formula & space group & case & experiment & theory & remark & result \\
\hline
Sc$_2$TiSiC & P4/mmm & in the unit cell of Sc$_2$TiGaC & - & r2SCAN & without LO-TO splitting & ω$_{max}$(Γ) 607 1/cm \\
MgHg$_2$Zn$_2$Se$_5$ & I-4m2 & - & - & HSEsol & - & calculated smallest valence-to-conduction band gap at the same k-point 1.321 eV; hole conductivity effective mass (directional harmonic mean) 0.244 m_0 \\
SnGeSTe & R3m & +0.8% biaxial strain in the (0001) plane & - & mTASK & - & calculated E$_g$ 0.51 eV \\
KRhTe$_2$ & P-3m1 & - & - & rev-vdW-DF2 & - & lowest zone-center optical phonon frequency (negative if imaginary) 95.22 1/cm \\
Ge$_2$As$_2$O & Cmc2$_1$ & - & - & r²SCAN+D3(BJ) & - & cell volume per atom 20.9 Å³/atom \\
Au$_2$Ga$_2$Se$_3$S & Pm & in the unit cell of Au$_2$Al$_2$Se$_3$S & - & rVV10 & - & lowest zone-center optical phonon frequency (negative if imaginary) 40.55 1/cm \\
CsAcO$_2$ & P6$_3$/mmc & - & - & DD-r²SCANH & - & calculated E$_g$ 5.31 eV \\
Cd3HgMn2Te6 & P3m1 & - & - & CAM-B3LYP & not the ground state & cell volume per atom 34.7 Å³/atom \\
PtAl7 & Fm-3m & - & - & LDA & - & formation energy from the elements -0.25 eV/atom \\
MgGeS$_2$ & P6$_3$mc & - & - & r²SCAN+rVV10+SOC & - & hole conductivity effective mass (directional harmonic mean) 0.866 m_0 \\
RbGeSbBr$_6$ & P312 & uniaxially strained by +2% along [0001] & - & MS-B86bl & - & cell volume per atom 42.5 Å³/atom \\
SrAg2Zn2 & I4/mmm & - & - & r2SCAN & - & formation energy from the elements -0.21 eV/atom \\
ThSi2-type YSi$_2$ & I4$_1$/amd & +1.5% isotropic strain within the (110) plane & unstrained YSi2 (P6/mmm): volume 17.53 Å³/atom (diffraction) & HSE06 & - & cell volume per atom 19.5 Å³/atom \\
LiBaGaSb$_2$ & I-4m2 & - & - & PBEsol & - & formation energy from the elements -0.66 eV/atom \\
Al$_4$BSb$_5$ & R3m & - & - & revTPSS & doubtful: it includes the strain energy of another functional's geometry & formation energy from the elements 0.12 eV/atom \\
anatase TiO2 & I41/amd & - & volume 12.01 Å³/atom (diffraction) & r2SCAN & - & cell volume per atom 11.4 Å³/atom \\